DFT results

ordered InP0.25Sb0.75 [#160], on the lattice of Ga4PSb3 by PET-OMAD-S (machine-learned potential) -> lowest optical phonon frequency at Γ (imaginary shown as negative) -28.28 cm^-1
SnSi4O9 [C2] by r²SCAN+rVV10 -> atomic volume 11.0 Å^3/atom
Li2Mg2TlGaO6 [#5] by r²SCAN -> reciprocal of the direction-averaged inverse hole effective mass 1.056 m₀
TiNb2Al2 [#127] by HSEsol+SOC -> DOS within ~0.2 eV of EF 0.504 states/eV per atom
Al6PAs5 [#115], at 1 GPa by GGA-PBEsol (remark: without LO-TO splitting) -> highest-frequency Γ mode without LO–TO splitting 434 cm^-1
TaPt5 [Cmmm], at 8 GPa by PET-MAD-S 1.6 (machine-learned potential) -> atomic volume 15.1 Å^3/atom
Rb2PbCl6 [Fm-3m] by PET-MAD-S 1.6 (machine-learned potential) -> atomic volume 30.2 Å^3/atom; vs measured: volume 29.43 Å³/atom (diffraction)
Na2PtI4Br2 [P-1] by PET-MAD-S 1.6+D3(BJ) (machine-learned potential) -> isotropic shear modulus μ (Hill approximation) 6.48 GPa, polycrystalline Young's modulus (Hill) 17.18 GPa, Γ-point frequency of the computational cell's topmost phonon branch 209.8 cm^-1, energy relative to the composition-weighted average of Na2PtI6 and Na2PtBr6 in their R-3 forms 8.977 meV/atom, ν (Hill average) 0.327